Calculated properties

Calculations on a Bi-on-Se substitution in defect chalcopyrite mercury gallium selenide [I-4, tetragonal] (with 5% bismuth) with r2SCAN meta-GGA yield a net spin magnetic moment per cell of 1 μB and a maximum local spin moment of 0.193 μB.
Calculations on B2 BeNi with r²SCAN+rVV10 yield an E_form of -0.5 eV atom⁻¹.
Calculations on Cs3HF2 (001) [Immm, orthorhombic] (film thickness 6.4 Å) with DFT-LDA yield a computed band-gap energy of 2.8 eV.
Calculations on antimony sulfoiodide (SbSI) [Pnma, orthorhombic] with DFT-LDA yield a computed max. energy gap near EF of 1.441 eV and a computed energy gap between occupied and unoccupied states of 1.441 eV. Measurements on it find a band gap of 1.89 eV (paraelectric orthorhombic Pnma, single crystal, 300 K, optical absorption spectroscopy).